With DFT (LDA), we obtain for the (010) surface of Ta2O5 (space group Cmmm) (6.5 Å film) an electron affinity of 4.06 eV. In experiments on Ta2O5 (phase not stated), the electron affinity is 3.3 eV.
With HSE06@PBE, we obtain for a neutral O vacancy (site 4 of 8) in Ga3AlGeO8 (space group Cm) (26-atom cell) a calculated widest gap near the Fermi level of 3.629 eV and a calculated gap between filled and empty levels of 3.629 eV.
With MACE-MPA-0 (machine-learned potential), we obtain for Na₄Ta₂NbBiO₁₂ (space group I4/mmm, no. 139) (remark: doubtful: the cell and its end members may not have kept one structure) an energy of mixing from Na2TaNbO6 and Na2TaBiO6 in the P4/mmm structure of -3.618 meV/atom.
With PET-OMAD-S (machine-learned potential), we obtain for the (100) surface of NaYZnN2 (space group I4mm) (3.5 Å film) a surface energy of 0.82 J/m².
Calculations on a neutral Si vacancy (next to 5 Si, 2 Ta and 3 W) in TaWSi₄ (space group C2/m, no. 12) (cell size N_atoms = 36) with DFT-PBEsol yield a density of states within about 0.4 eV of the Fermi level of 0.322 states/eV per atom.
Calculations on PbAl₂SnO₆ (space group R3, no. 146) with DFT-PBE yield an energy of formation of -2.06 eV per atom.
With PET-OMAD-S (machine-learned potential), we obtain for the CuO(101) surface (space group P4₂/mmc, no. 131) (7.6 Å thick film) a surface energy of 0.71 J/m².
With SCAN, we obtain for a neutral Cu interstitial in 4H-Ge (space group P63/mmc) (32-atom cell, from the pure elements) (remark: doubtful: it includes the strain energy of another functional's geometry) a defect formation energy of 1.75 eV.
Calculations on the HfO₂(001) surface (space group Pbca, no. 61) (10.2 Å thick film) with DFT-PBE yield an electron affinity of 3.53 eV. As measured, HfO2 (phase not stated) has an electron affinity of 2.7 eV.
With DFT-r2SCAN, we obtain for the Lu(0001) surface (space group P6₃/mmc, no. 194) (10.9 Å thick film) a density of states within about 0.2 eV of the Fermi level of 2.280 states/eV per atom.
With DFT-PBE, we obtain for InAlO₃ (space group P1, no. 1) a lattice constant a of 3.131 Å, a lattice constant b of 6.267 Å and a lattice constant c of 6.470 Å.
Calculations on the alpha-Al(110) surface (5.6 Å thick film) with DFT-PBE yield a density of states within about 0.2 eV of the Fermi level of 0.439 states/eV per atom.
Calculations on the m-ZrO₂(010) surface (10.4 Å thick film) with HSE06@PBE yield an electron affinity of 1.27 eV. Experimentally, ZrO2 (phase not stated) has an electron affinity of 2.07 eV.
With PBE+D3(BJ), we obtain for a two-dimensional crystal of YInCl₂ (space group R3m, no. 160) (thickness of 2 layers) (remark: doubtful) a work function of 4.57 eV.
Calculations on the cubic Ca₂Si(111) surface (8.3 Å thick film) with DFT-PBEsol yield an ionization potential of 2.87 eV.
Calculations on the Pt₂NiCd(010) surface (space group C2/m, no. 12) (5.5 Å thick film) with DFT (LDA) yield a mean distance to the nearest neighbour of 2.539 Å, a distance between the film's outermost nuclei of 4.512 Å and a shortest distance between two atoms of 2.439 Å.
With DFT-PBE, we obtain for In substituting for Pb in SrPbNb2O6 (space group P4/mmm) (1 in 4) a lattice constant a of 4.064 Å, a lattice constant c of 8.156 Å, a mean distance from the doped site to its 12 nearest neighbours of 2.955 Å and a change in volume per atom of -0.225 %.
Calculations on substitutional O on the F site in Sc₂H₃F₃ (space group R32, no. 155) (substitution level 1/12) with DFT-PBE yield a substitution energy of 2.57 eV.
With WC, we obtain for the (11-20) surface of AlBAsSb (space group R3m) (7.8 Å film) (remark: doubtful: it includes the strain energy of another functional's geometry) a surface energy of 0.29 J/m².
Calculations on the wurtzite MgO(112̄0) surface (space group P6₃mc, no. 186) (13.2 Å thick film) with DFT-r2SCAN yield an electron affinity of 2.04 eV. Experiment gives MgO (Fm-3m) an electron affinity of 1 eV.
With DFT-HSE06, we obtain for monoclinic Y2O3 (space group C2/m) a calculated smallest direct gap of 5.864 eV. When Y2O3 (cubic, Ia-3) is measured, the band gap is 5.6 eV.
Calculations on KAlTe₂ (space group I4/mcm, no. 140) with PBE+D3(BJ) yield an energy of formation of -0.81 eV per atom.
Calculations on the FeCoSi₄(112̄0) surface (space group R3̄m, no. 166) (5.7 Å thick film) with DFT-PBEsol (remark: doubtful) yield a surface energy of 1.86 J/m².
With DFT (LDA), we obtain for CuCrS₂ (space group R3m, no. 160) a largest spin moment on one atom of 3.177 μB. When it is measured, the ordered moment is 2.37 μB (for Cr, by neutron diffraction).
Calculations on the (100) surface of SrAg2Si2 (space group I4/mmm) (4.4 Å film) with DFT-PBE yield a mean distance to the nearest neighbour of 2.587 Å, a distance between the film's outermost nuclei of 2.241 Å and a shortest distance between two atoms of 2.326 Å.
Calculations on the Zr₂VN₃(101̄0) surface (space group P3̄m1, no. 164) (5.4 Å thick film) with PET-OMAD-S (machine-learned potential) yield a surface energy of 2.36 J/m².
With MACE-MPA-0 (machine-learned potential), we obtain for L10 PdPt (space group P4/mmm, no. 123) a volume of 15.4 Å³ per atom.
With HSE06@PBE, we obtain for the zinc blende GaP(110) surface (space group F4̄3m, no. 216) (5.8 Å thick film) a calculated band gap of 1.00 eV. As measured, GaP (F-43m) has a band gap of 2.24 eV (p-type).
Calculations on the Ga₃P₂As(112̄0) surface (space group P3m1, no. 156) (7.7 Å thick film) with DFT (LDA) yield a mean distance to the nearest neighbour of 2.328 Å, a distance between the film's outermost nuclei of 6.497 Å and a shortest distance between two atoms of 2.300 Å.
Calculations on the zinc blende InP(110) surface (8.3 Å thick film) with vdW-DF2 yield an electron affinity of 4.07 eV. In the lab, the (110) surface of InP (F-43m) shows an electron affinity of 4.4 eV ((110) face, derived from the photoelectric threshold).
Calculations on substitutional Br on the S site (next to 3 In) in InGaS₂ (space group P6̄m2, no. 187) (Br doping level: 6.25%) with PBE+D3(BJ) (remark: doubtful: the moment doesn't fit the electron count, so bands are partly filled on this k-mesh) yield a calculated widest gap near the Fermi level of 0.405 eV and a calculated gap between filled and empty levels of 0.000 eV.
Calculations on substitutional Ba on the La site in LaMnSi₂ (space group Cmcm, no. 63) ((010)-oriented, in-plane biaxial strain of -1%, 1 of 8 sites doped) with DFT-PBEsol yield a density of states within about 0.4 eV of the Fermi level of 0.511 states/eV per atom, a spin polarisation near the Fermi level of -17.76 %, a net spin moment of the cell of 14.54 μB and a largest spin moment on one atom of 1.837 μB.